formula  space group  system  functional  remark  result  lab value
TiS  #187  +2% uniaxial strain along [0001]  PBEsol  -  mean transverse strain ε_trans -0.585 %  -
2H-AuAlO2  #194  -  PBE  -  volume 11.5 Å³ per atom  -
CoNiCu2  #25  +1% uniaxial strain along [100]  PBE  -  D(E) averaged from about 0.2 eV below to about 0.2 eV above E_F 0.908 states/eV per atom; electron spin polarization in an energy window around E_F -56.72 %; largest single-site spin moment (m_max) 1.788 μ_B; energy difference ΔE with respect to the unstrained lattice 0.512 meV per atom  -
BN  -  nanosheet, +0.8% biaxial strain in its plane  PET-OMat-S+D3(BJ) (machine-learned potential)  -  frequency of the lowest Γ-point optical mode (negative values denote imaginary frequencies) 790.4 1/cm  -
NiAs-type CrSb  -  -  PET-OMat-S (machine-learned potential)  -  volume 20.5 Å³ per atom  volume 19.88 Å³/atom (diffraction)
InGa3As2Sb2  R3m  -  rev-vdW-DF2  doubtful  D(E) averaged from about 0.2 eV below to about 0.2 eV above E_F 0.039 states/eV per atom  -
cubic perovskite CsCaF3  #221  -  PET-OMat-S (machine-learned potential)  -  bulk modulus 47 GPa  bulk modulus 50.9 GPa (from measured elastic constants)
HfW2ZrO8  P2/m  -  PBEsol  -  D(E) averaged from about 0.4 eV below to about 0.4 eV above E_F 0.514 states/eV per atom; shear modulus (VRH average) 71.77 GPa; VRH-averaged elastic modulus E 195.2 GPa  -
MgCdSn2O6  R3  -  PBEsol+D3  -  conduction-band effective mass 0.22 mₑ  -
Ga2BAsSb2  #119  -  PBE  -  calculated bandgap 0.00 eV  -
SnZr3SSe7  #156  -  PET-OMat-S+D3(BJ) (machine-learned potential)  -  E_form -1.14 eV/atom  -
Pt2Al3  #164  -1.6% biaxial strain in the (0001) plane  PBE  -  D(E) averaged from about 0.2 eV below to about 0.2 eV above E_F 0.168 states/eV per atom  -
Heusler AuAgZn2  -  -  revPBE  -  D(E) averaged from about 0.2 eV below to about 0.2 eV above E_F 0.241 states/eV per atom; average v_F 14.44 10⁵ m/s  -
Lu2ScAlO6  #123  -  r²SCAN  -  calculated bandgap 3.11 eV  -
rock-salt SnSe  Fm-3m  -  PBE  -  isotropic aggregate V_P 3.863 km s⁻¹; aggregate shear-wave velocity V_S 2.235 km s⁻¹; θ_D from the mean sound velocity 243.7 K  SnSe (Pnma): transverse speed of sound 1250 m/s (ultrasonic pulse echo); SnSe (phase not stated): Debye temperature 210 K (80 K); SnSe (α, Pnma): longitudinal speed of sound 2717 m/s
TaSi4C5  #160  -  SevenNet-0 (machine-learned potential)  -  volume 11.1 Å³ per atom  -
ZrSiC2  #186  -  PBEsol  -  volume 13.2 Å³ per atom  -
CuZr  #221  +0.5% uniaxial strain along [110]  LAK  -  D(E) averaged from about 0.2 eV below to about 0.2 eV above E_F 1.462 states/eV per atom; average v_F 2.733 10⁵ m/s  -
CaHI  #194  -  LDA  -  calculated min. direct gap 3.139 eV  -
Pb2ZrTiO6  #38  +0.75% biaxial strain in the (001) plane  PBEsol  doubtful  conduction-band effective mass 0.46 mₑ  -
HfZr2N3  #12  -  r²SCAN  -  unit-cell parameter a 14.07 Å; cell length b 3.220 Å; cell parameter along the c axis 6.463 Å; crystallographic density D_x 9.385 g/cm^3; average distance from each atom to its closest neighbor 2.252 Å; conventional-cell β 103.2 °  -
AlSb  #187  -  LDA  -  E_form 0.25 eV/atom  AlSb (F-43m): formation enthalpy -50.4 kJ/mol (298 K, tabulated standard enthalpy)
CuSn3  C2/m  at 6 GPa  PBEsol  -  volume 21.0 Å³ per atom  -
Ba2CuWO6  #139  -  PBEsol  -  D(E) averaged from about 0.2 eV below to about 0.2 eV above E_F 0.132 states/eV per atom; electron spin polarization in an energy window around E_F -19.10 %; largest single-site spin moment (m_max) 0.549 μ_B  -
LiAuO  #70  at 15 GPa  r²SCAN  -  volume 11.1 Å³ per atom  -
fluorite-type LuH2  #225  -0.75% biaxial strain in the (110) plane  r2SCAN+D3(BJ)  -  volume 10.2 Å³ per atom  unstrained LuH2 (Fm-3m): volume 10.62 Å³/atom (diffraction)
hexagonal close-packed Y  -  -  PBEsol  -  crystallographic density D_x 4.721 g/cm^3; average distance from each atom to its closest neighbor 3.482 Å; unit-cell parameter a 3.593 Å; ⟨d_NN⟩ (Y site, 12-fold coordination) 3.538 Å  density 4469 kg/m³ (293 K), a = 3.648, c = 5.732 Å (α, 298 K)
V2Se5  #139  -  r2SCAN+rVV10  -  D(E) averaged from about 0.2 eV below to about 0.2 eV above E_F 0.707 states/eV per atom  -
AgAu2Bi  F-43m  -  WC  -  D(E) averaged from about 0.2 eV below to about 0.2 eV above E_F 0.397 states/eV per atom; average v_F 10.06 10⁵ m/s  -
β-Pb3P2O8  #166  +3% biaxial strain in the (11-20) plane  rev-vdW-DF2  -  conduction-band effective mass 0.55 mₑ  -
Cr2F3Cl3  -  nanosheet, +2.4% uniaxial strain in its plane, at right angles to a shortest lattice vector  PBEsol  doubtful  ionization energy 6.21 eV  -
CoCuAl  #156  -  r²SCAN  doubtful  magnetic moment per atom 0.47 μ_B/atom  -